Cd3Zn2MgO6 (P3m1) by DFT-PBE => ΔE_mix vs. P3m1 MgZn5O6 and P3m1 MgCd5O6 31.69 meV/atom
AlInAsSb (Pmm2), neutral Al vacancy (V_Al), supercell of 32 atoms by DFT-PBE (remark: doubtful) => total spin moment m_s of the cell 0.185 Bohr magnetons, maximum local spin moment 0.020 Bohr magnetons
SnSi4C5 (I-4m2), neutral C vacancy (V_C) (site 1 of 3), 50-atom host supercell, chemical potentials taken from the elemental phases by PET-OMat-S (machine-learned potential) => E_form 3.51 eV
Cu2ClBr(010) (Pmc2_1), thickness t = 19.9 Å by DFT-PBE => theoretical smallest valence-to-conduction band gap at the same k-point 0.868 eV
PtSc2(001) (Pnma), thickness t = 12.4 Å by DFT-PBEsol => work function Φ 2.49 eV
cubic strontium disilicide(001), thickness t = 4.9 Å by DFT-r2SCAN => γ_surf 0.90 J/m²
YCuZnP2 (P3m1), neutral P vacancy (next to 1 Cu and 3 Zn), 30-atom cell, from the pure elements by DFT-PBEsol => E_form 2.64 eV
NbSSe (P6_3mc), isolated sheet, 1 layer thick by PBE+D3(BJ) => density of states at the Fermi level 0.967 states/eV per atom
W2Ta2CN3(100) (Imm2), thickness t = 4.4 Å by DFT-PBEsol => work function Φ 4.30 eV
fergusonite lanthanum niobate(010) (C2/c), thickness t = 5.7 Å by DFT-PBE => E_vac − E_CBM 2.38 eV
AlPdTiAs(100) (Pmn2_1), thickness t = 5.4 Å by DFT (LDA) (remark: doubtful) => density of electronic states g(E) within roughly 0.2 eV on either side of the Fermi level 0.397 states/eV per atom
In4AsP2Sb (P-42m) by DFT (LDA) => volume per atom 27.2 Å³/atom
tantalum carbide (P6_3mc), neutral C vacancy (V_C) (site 1 of 2), 32-atom supercell, Ta-rich conditions by PW91 (remark: doubtful: it includes the strain energy of another functional's geometry) => E_form 1.17 eV
Sn4Ni3 (C2/m) by DFT-r2SCAN => lattice parameter a 12.18 Å, cell parameter along the b axis 4.064 Å, unit-cell parameter c 5.204 Å, crystal density 8.690 g/cm3, ⟨d_NN⟩ 2.586 Å, conventional unit cell angle β 105.1 degrees [observed: a = 12.214, b = 4.06, c = 5.219 Å (diffraction, on the paper's own axes), density 8.64 g/cm³]
OsCa2H6 (Fm-3m) by DFT-r2SCAN (remark: doubtful: it includes the strain energy of another functional's geometry) => heat of formation -0.70 eV/atom
Al2Ga2InAs5 (Cm) by DFT-PBE => average electron effective mass 0.04 m_e
In3SrNaP4 (P-43m), neutral In self-interstitial (In_i), supercell of 36 atoms by DFT-PBE => theoretical widest DOS gap near the Fermi level E_F 0.257 eV, theoretical energy gap between occupied and unoccupied states 0.000 eV
ZnMgO2(11-20) (P3m1), thickness t = 8.2 Å by HSE06@PBE => valence band maximum below the vacuum level 7.23 eV
Pt3Pd3CoMn (P-4m2), Cu atom occupying a Pd lattice site (Cu_Pd) (next to 4 Co, 4 Pd and 4 Pt), Cu doping level: 16.7% by DFT-r2SCAN => density of electronic states g(E) within roughly 0.4 eV on either side of the Fermi level 0.678 states/eV per atom, electron spin polarization in an energy window around E_F -16.38 %, total spin moment m_s of the cell 15.85 Bohr magnetons, maximum local spin moment 4.036 Bohr magnetons
Pb2SnGe3(100) (I-4m2), thickness t = 9.0 Å by DFT (LDA) (remark: doubtful) => density of electronic states g(E) within roughly 0.2 eV on either side of the Fermi level 0.164 states/eV per atom
zinc-blende ZnS, As atom occupying a S lattice site (As_S), 1 of 16 replaced by DFT-PBEsol (remark: doubtful) => substitution energy E_sub 2.63 eV
tetragonal SrTiO3 (I4/mcm), (100) surface, 8.2 Å film by DFT (LDA) => γ_surf 1.37 J/m²
calcium cyanamide (R-3m), Ga atom occupying a C lattice site (Ga_C), 1 of 8 replaced by DFT (LDA) (remark: doubtful) => total spin moment m_s of the cell 0.437 Bohr magnetons, maximum local spin moment 0.160 Bohr magnetons
SrSnO3 (Imma) by DFT-PBEsol => theoretical energy band gap 1.90 eV [observed: SrSnO3 (Pnma): band gap 3.9 eV (powder, 295 K, UV-Vis-NIR reflectance)]
GeSi2 (P3m1), As atom occupying a Si lattice site (As_Si) (next to 4 Si), 1 of 16 replaced by DFT-HSE06 (remark: doubtful) => total spin moment m_s of the cell 0.500 Bohr magnetons, maximum local spin moment 0.005 Bohr magnetons
Ga2Th (P6/mmm), Y atom occupying a Th lattice site (Y_Th), 1 of 8 replaced by r²SCAN+SOC (remark: doubtful: it includes the strain energy of another functional's geometry) => substitution energy E_sub -0.10 eV
RhPtAl2 (P4/mmm), (110) surface, 11.0 Å film by DFT-PBE => density of electronic states g(E) within roughly 0.2 eV on either side of the Fermi level 0.368 states/eV per atom
SnSiC2(110) (I-42d), thickness t = 6.7 Å by DFT-PBE => theoretical smallest valence-to-conduction band gap at the same k-point 0.551 eV
cesium dichloroiodide(11-20) (R-3m), thickness t = 6.0 Å by HSE06@PBE => theoretical smallest valence-to-conduction band gap at the same k-point 3.645 eV
NbVCN (P3m1) by DFT-PBE => lattice parameter a 2.912 Å, unit-cell parameter c 5.518 Å, crystal density 6.961 g/cm3, ⟨d_NN⟩ 2.145 Å, smallest interatomic separation 2.110 Å
CuMgO3(0001) (R-3), thickness t = 9.1 Å by DFT-r2SCAN => ⟨d_NN⟩ 1.900 Å, film thickness (nucleus to nucleus) 6.826 Å, smallest interatomic separation 1.826 Å
Bi3Se4 (R-3m) by PBE+D4 (remark: doubtful: it includes the strain energy of another functional's geometry) => heat of formation -0.33 eV/atom [observed: formation enthalpy -204.5 kJ/mol (powder, 298 K, EMF of concentration cells)]